Calculated properties

Within PET-OMat-S (machine-learned potential), Hf5AlC2 (P-6m2, No. 187) is found to have a formation energy of -0.61 eV/atom.
Se2S (P21) was studied in PET-OMAD-S+D3(BJ) (machine-learned potential) (remark: doubtful: it relaxed to a cell whose proportions differ from the given one's by over 8%), where its volume equals 21.5 Å³/atom.
TaNi7 (Fm-3m) (-3% uniaxial strain along [110]) was studied in DFT-r2SCAN (remark: doubtful), where its spin polarisation near the Fermi level equals -74.69 %, its largest spin moment on one atom equals 0.976 μB, its energy relative to the unstrained cell equals 9.531 meV/atom and its uniaxial stress, positive in tension equals -9.304 GPa.
Within DFT-PBEsol, Hf4InBi (Cmmm, No. 65) is found to have a formation energy of -0.18 eV/atom.
Within HSEsol, C8H9NSe (P-1, No. 2) ((001) plane strained biaxially by +0.75%) (remark: doubtful) is found to have a hole mass (harmonic mean over directions) of 1.450 m_e.
LiLa2RuO6 (C2/m, No. 12) ((001) plane strained biaxially by -2.4%) was studied in DFT-PBEsol, where its largest spin moment on one atom equals 1.414 μB, its energy relative to the unstrained cell equals 10.27 meV/atom and its mean in-plane stress, positive in tension equals -5.871 GPa. In experiments on unstrained LiLa2RuO6 (P21/c), the ordered moment is 2.2 μB (powder, for Ru, neutron diffraction).
ZnGa2GeO6 (P-6m2) was studied in AM05 (remark: doubtful: it includes the strain energy of another functional's geometry), where its formation energy equals -1.47 eV/atom.
Al4GaP3As2 (Cm, No. 8) was studied in GFN1-xTB (tight binding), where its lowest optical phonon at the zone centre (negative if imaginary) equals 61.14 cm⁻¹.
Within DFT (LDA), SrNi2Pb2 (I4/mmm, No. 139) (remark: doubtful: it includes the strain energy of another functional's geometry) is found to have a formation energy of -0.16 eV/atom.
CdO (Fm-3m) (+1% biaxial strain in the (001) plane) was studied in DFT-r2SCAN, where its energy relative to the unstrained cell equals 1.686 meV/atom, its mean in-plane stress, positive in tension equals 2.024 GPa and its density of states within about 0.2 eV of the Fermi level equals 0.054 states/eV per atom.
Within PET-OMat-S (machine-learned potential), InGa2B3As6 (P3m1) is found to have a formation energy of 0.11 eV/atom.
Within DFT-r2SCAN, CoAg2Cu3 (P3m1, No. 156) is found to have a net magnetic moment of 0.32 μB/atom.
Within vdW-DF3-opt2, InAl4PAs4 (R3m, No. 160) is found to have a calculated band gap of 0.91 eV.
LiCdAlTe3 (Cm, No. 8) was studied in MVS, where its mean electron effective mass equals 0.36 m_e.
Within BEEF-vdW, Pt5NiGeSi2 (I-4m2, No. 119) is found to have a density of states within about 0.2 eV of the Fermi level of 0.338 states/eV per atom.
Within DFT-PBEsol, CdIn2GeP4 (I-42m, No. 121) (lattice parameters set to CdIn2GeAs4 values) (remark: doubtful: the gap is so narrow that the bands may be crossed or inverted) is found to have a calculated band gap of 0.07 eV.
Within rev-vdW-DF2, VSnSe3Te (Pm, No. 6) (lattice parameters set to VPtSe3Te values) is found to have a net magnetic moment of 0.18 μB/atom.
Within DFT-PBEsol, CuAu-ordered CuGaS2 (P-4m2, No. 115) is found to have a volume of 18.6 Å³/atom. Experiment gives CuGaS2 (I-42d) a volume of 18.72 Å³/atom (diffraction).
Co2Ag (I4/mcm) was studied in EAM (force field), where its lowest optical phonon at the zone centre (negative if imaginary) equals -98.96 cm⁻¹.
Within DFT-PBEsol, InAl3PBi3 (Pmm2, No. 25) (lattice parameters set to InGa3PBi3 values) is found to have a density of states within about 0.2 eV of the Fermi level of 0.075 states/eV per atom.
LiHg2InSe2S2 (P-4, No. 81) ((001) plane strained biaxially by -1%) was studied in DFT-r2SCAN, where its mean electron effective mass equals 0.14 m_e.
Within TM, SrMgAg2In2 (P-3m1, No. 164) ((0001) plane strained biaxially by +1%) is found to have a volume of 24.4 Å³/atom.
Within DFT-HSE06, KNaMnCl6 (P312) (remark: doubtful) is found to have a mean electron effective mass of 3.19 m_e.
Within DFT-r2SCAN, ZnP2 (Pna2_1, No. 33) is found to have a volume of 19.6 Å³/atom. Measurements on ZnP2 (P41212) find a volume of 19.99 Å³/atom (diffraction).
La2Ir4GeSn3 (P-4m2, No. 115) was studied in DFT-PBEsol, where its volume equals 20.8 Å³/atom.
Within DFT-r2SCAN, BaAl2ZrO6 (P2_1/c, No. 14) ((001) plane strained biaxially by +2.4%) is found to have a mean electron effective mass of 0.50 m_e.
Within DFT (LDA), Cu2InSn (Pmc21) (remark: doubtful: it includes the strain energy of another functional's geometry) is found to have an energy relative to the Pmmn structure of 2.60 meV/atom.
A15 Ta3Au was studied in EAM (force field), where its shear modulus (Hill average) equals 49.98 GPa, its Young's modulus (Hill average) equals 137.1 GPa, its elastic constant C11 equals 289.9 GPa, its elastic constant C12 equals 121.8 GPa, its elastic constant C44 equals 34.82 GPa and its Poisson's ratio (Hill average) equals 0.371.
HoFe3Zn2 (P6/mmm, No. 191) was studied in PET-OMat-S (machine-learned potential), where its volume equals 15.2 Å³/atom.
Within DFT-PBEsol, Sr2CuSb2O8 (C2/m, No. 12) is found to have a volume of 17.0 Å³/atom.
SrRhO6Br (P312, No. 149) was studied in DFT-HSE06, where its calculated band gap equals 2.65 eV.
Within DFT (LDA), CdHgZnS3 (P3m1, No. 156) is found to have a hole mass (harmonic mean over directions) of 0.203 m_e, a shear modulus (Hill average) of 15.77 GPa, a Young's modulus (Hill average) of 44.38 GPa, an elastic constant C11 of 103.2 GPa and an elastic constant C12 of 66.66 GPa.